Calculated properties

| Formula | Symmetry | System | Theory | Remark | Result | expt. |
|---|---|---|---|---|---|---|
| 6H-zinc sulfide | No. 186 | - | Stillinger-Weber (force field) | - | volume per atom 19.7 Å3/atom | ZnS (4-layer polytype, P63mc): volume 19.81 Å³/atom (diffraction) |
| C$_3$H$_{12}$AlN | No. 160 | - | HSE06+D3 | - | computed E$_g$ (direct) 6.821 eV | - |
| Ba$_2$CoPtN | No. 123 | 4 GPa | r²SCAN | - | largest local spin magnetic moment μ$_{spin}$ 1.386 μB | - |
| Co$_4$Ga$_3$Sn | No. 123 | -1.5% axial strain in the [100] direction | r²SCAN | - | c-axis lattice parameter 12.18 Å; density 9.517 g/cm^3; mean nearest-neighbor separation 2.493 Å; shortest bond length from Sn to its first coordination sphere 2.688 Å; d$_{max}$ from Sn to its first coordination shell 3.216 Å; average strain perpendicular to the loading direction 0.462 % | - |
| NbSn$_2$S$_2$Se$_4$ | No. 156 | (0001) biaxial strain, ε$_∥$ = +2.4%, ε$_⊥$ = 0 | r²SCAN+D3(BJ) | - | computed bandgap energy 0.00 eV | - |
| BiSeI (bismuth selenoiodide) | No. 11 | -1% (100) biaxial strain | LAK | - | direction-averaged hole mass m$_h$ (harmonic mean) 2.358 m_0 | - |
| LiRhSe$_2$ | No. 166 | - | PBEsol | - | enthalpy of formation -0.68 eV per atom | - |
| Ca$_3$Ta$_2$O$_3$S$_4$ | No. 173 | - | HSE12s | doubtful: the average over energy may be far from the value at the Fermi level itself, and can even change the other way | density of states N(E) averaged over approximately E$_F$ ± 0.4 eV 0.225 states/eV per atom | - |